Calculated properties

crystal; space group; case; method; remark; result; experiment
Al2CuPS2; I-4m2; -; HSE06 hybrid DFT; -; computed smallest direct gap 2.320 eV; -
zeta′-Au5Sn; -; +3% biaxial strain in the (0001) plane; r2SCAN meta-GGA; -; "lattice constant a 5.284 Å; lattice constant c 13.99 Å; density 16.25 g/cm³; mean distance to the nearest neighbour 2.904 Å; shortest distance from Au to its first shell of neighbours 2.898 Å; longest distance from Au to its first shell of neighbours 3.089 Å"; "unstrained Au5Sn (ζ', R32): density 16300 kg/m³; unstrained Au5Sn (R32): a = 5.092, c = 14.333 Å (diffraction)"
ZnHfN2; P3m1; -; r2SCAN+D3(BJ)-ATM; -; volume 12 Å³ per atom; -
IrPd3; Pm-3m; on the lattice of IrRh3; DFT-LDA; doubtful; "density of states within about 0.2 eV of the Fermi level 1.221 states/eV per atom; mean Fermi velocity 3.555 10⁵ m/s"; -
chalcopyrite MgP2Si; -; -4.5% uniaxial strain along [110]; QSGW; -; computed smallest direct gap 2.353 eV; unstrained MgP2Si (chalcopyrite, I-42d): band gap 2.34 eV (UV-vis-NIR transmittance)
CrTeBr; R3m; -; MGGAC; -; net moment 1.0 μB per atom; -
alpha-GeS; -; -; HSE06 hybrid DFT; -; computed band gap 1.7 eV; band gap 1.6 eV
Co3Si; P63/mmc; +3% uniaxial strain along [0001]; r2SCAN meta-GGA; -; mean transverse strain -0.627 %; -